First-principles data

Si5Ge3 (space group P-43m) was studied in GGA-PBE, where its calculated maximum gap around the Fermi energy equals 0.527 eV and its calculated E$_{LUMO}$ − E$_{HOMO}$ equals 0.527 eV.

Within revTPSS, a neutral Rb vacancy (8-fold site) in Rb3NbO8 (space group I-42m) (24-atom cell) is found to have a total spin moment m$_{s}$ of the cell of 1.001 μ_B and a highest spin magnetic moment among all atomic sites of 0.099 μ_B.

Within GGA-PBEsol, NiAs-type CrSb (space group P6$_{3}$/mmc, #194) (remark: doubtful: it includes the strain energy of another functional's geometry) is found to have an enthalpy of formation of 0.2 eV/atom. Measurements on it find a formation enthalpy of -5.999 kJ/mol (powder, 298 K, high-temperature direct synthesis calorimetry).

InGa5Te5Se (space group Cm) was studied in MACE-MPA-0+D3(BJ) (machine-learned potential), where its minimum optical phonon frequency ω$_{min}$ at the Γ point (imaginary modes negative) equals 35.03 cm^-1.

The (010) facet of α-Bi$_{2}$O$_{3}$ (space group P2$_{1}$/c, #14) (4.0 Å film) was studied in GGA-PBEsol, where its average nearest-neighbor distance equals 2.104 angstrom, its distance between the top and bottom atomic planes of the slab equals 2.882 angstrom and its shortest interatomic distance d$_{min}$ equals 2.061 angstrom.

Within PBE+D3(BJ), the point defect $\mathrm{Vac_{S}}^{×}$ in TaSSe (space group P6$_{3}$mc, #186) (24-atom cell) is found to have an average DOS within approximately ±0.4 eV of the Fermi level of 0.498 states/eV per atom.

The (110) facet of NiPdCoMn (space group Pmm2, #25) (8.5 Å film) was studied in GGA-PBE, where its work function equals 4.5 eV.

Within MACE-MPA-0 (machine-learned potential), SnTiSr$_{2}$O$_{6}$ (space group I4/m, #87) is found to have a mean atomic volume of 13 A^3/atom.

Within rVV10, GaAl$_{5}$As$_{3}$I$_{3}$ (space group Cm, #8) is found to have a mean nearest-neighbour (NN) separation for gallium of 2.534 angstrom and a mean nearest-neighbour (NN) separation for aluminum of 2.524 angstrom.

The (001) facet of CuCo$_{4}$ (space group Immm, #71) (12.2 Å film) was studied in DFT-LDA, where its average nearest-neighbor distance equals 2.367 angstrom, its distance between the top and bottom atomic planes of the slab equals 10.78 angstrom and its shortest interatomic distance d$_{min}$ equals 2.350 angstrom.

Within GGA-PBEsol, In$_{8}$CuAu (space group C222, #21) (remark: doubtful) is found to have an average DOS within approximately ±0.2 eV of the Fermi level of 0.367 states/eV per atom.

Within GGA-PBEsol, the (11-20) facet of ZrNbN$_{2}$ (space group P-6m2, #187) (9.1 Å film) is found to have a work function of 3.8 eV.

Within GGA-PBEsol, the (10-10) facet of Ti$_{3}$CN$_{2}$ (space group P-3m1, #164) (5.2 Å film) is found to have a work function of 3.8 eV.

The (010) surface of AuAl (space group P21/m) (3.5 Å film) was studied in GGA-PBE, where its average nearest-neighbor distance equals 2.473 angstrom, its distance between the top and bottom atomic planes of the slab equals 1.496 angstrom and its shortest interatomic distance d$_{min}$ equals 2.473 angstrom.

Within GGA-PBE, the point defect $\mathrm{F_{O}}$ (next to 1 Ti) in Ti$_{2}$PbBaO$_{6}$ (space group I4mm, #107) (1 in 18) is found to have a cell length a of 5.626 angstrom, a length of lattice vector c of 8.345 angstrom, an average distance from the dopant site to its nearest neighbor of 2.158 angstrom and a ΔV$_{atom}$/V$_{atom}$ of -6.025 %.

Within GGA-PBEsol, WHf$_{4}$C$_{5}$ (space group Immm, #71) is found to have an enthalpy of formation of -0.8 eV/atom.

A freestanding sheet of Nb$_{2}$SeS$_{3}$Br$_{4}$ (space group Cm, #8) (2 layers) was studied in r²SCAN+rVV10, where its electron affinity χ equals 4.2 eV.

CdCoAs (space group P4/nmm, #129) was studied in GGA-PBEsol, where its net magnetization equals 0.2 μ_B/atom.

The point defect $\mathrm{Vac_{N}}^{×}$ (site 3 of 4) in B$_{3}$N$_{2}$P (space group Cm, #8) (36-atom cell, from the pure elements) was studied in MACE-MPA-0 (machine-learned potential) (remark: doubtful: it relaxed to a cell whose proportions differ from the given one's by over 8%), where its defect formation enthalpy ΔH$_{f}$ equals 3.3 eV.

The (11-20) facet of Al$_{2}$PSb (space group R3m, #160) (8.3 Å film) was studied in PBE+D3 (remark: doubtful: it includes the strain energy of another functional's geometry), where its surface formation energy equals 0.7 J m-2.

A neutral Al-on-Pt antisite in Mo6PtAl (space group Pm-3) (32-atom cell) was studied in AM05, where its average DOS within approximately ±0.4 eV of the Fermi level equals 0.666 states/eV per atom.

The (0001) surface of corundum-type Ti2O3 (space group R-3c) (9.3 Å film) was studied in r²SCAN, where its work function equals 3.4 eV. In the lab, Ti2O3 (R-3c) shows a work function of 3.9 eV (single crystal, (10-12) face, UHV cleaved).

Within GGA-PBEsol, the (11-20) surface of Al2AsSb (space group R3m) (8.4 Å film) is found to have an ionization energy of 5.1 eV.

The point defect $\mathrm{Vac_{N}}^{×}$ (next to 3 Ti and 3 Zr) in ZrTiCrN$_{3}$ (space group P3m1, #156) (24-atom cell, from the pure elements) was studied in PET-OMat-S (machine-learned potential), where its defect formation enthalpy ΔH$_{f}$ equals 2.9 eV.

Within GLLB-SC, the (10-10) facet of hexagonal ZnS (9.8 Å film) is found to have a calculated minimum vertical band gap of 4.060 eV. In the lab, bulk ZnS (P63mc) shows a band gap of 3.87 eV.

α-PbO2-type GeO2 (space group Pbcn) was studied in GGA-PBEsol, where its cell length a equals 4.333 angstrom, its unit-cell parameter b equals 5.354 angstrom, its length of lattice vector c equals 4.805 angstrom, its mass per unit volume equals 6.234 g cm⁻³, its average nearest-neighbor distance equals 1.883 angstrom and its shortest interatomic distance d$_{min}$ equals 1.883 angstrom. Measurements on GeO2 (α, tetragonal, P42/mnm) find a density of 6.239 g/cm³ (293 K).

The point defect $\mathrm{Vac_{Mg}}^{×}$ (site 2 of 2) in FeMg$_{3}$B$_{8}$ (space group Cmmm, #65) (24-atom cell, from the pure elements) was studied in GGA-PBE, where its defect formation enthalpy ΔH$_{f}$ equals 2.1 eV.

Pb$_{2}$Sn$_{2}$Ge$_{4}$SeS$_{7}$ (space group Cm, #8) was studied in PET-OMat-S (machine-learned potential) (remark: doubtful: it includes the strain energy of another functional's geometry), where its enthalpy of formation equals -0.4 eV/atom.

Within LAK, a neutral O vacancy (site 1 of 5) in MgLa2GeO6 (space group Pmm2) (30-atom cell, from the pure elements) (remark: doubtful: it includes the strain energy of another functional's geometry) is found to have a defect formation enthalpy ΔH$_{f}$ of 4.2 eV.

Within GGA-PBEsol, wurtzite GaN (space group P6$_{3}$mc, #186) is found to have a calculated E$_{gap}$ of 1.9 eV. In experiments on it, the band gap is 3.44 eV (direct).

The (11-20) facet of AlGaN$_{2}$ (space group P3m1, #156) (9.4 Å film) was studied in GGA-PBEsol, where its ionization energy equals 5.9 eV.

The point defect $\mathrm{C_{N}}$ (next to 2 Hf and 4 Zr) in ZrHfN$_{2}$ (space group P4/mmm, #123) (1 in 16) was studied in PET-MAD-S 1.6 (machine-learned potential), where its ΔE$_{sub}$ equals 1.3 eV.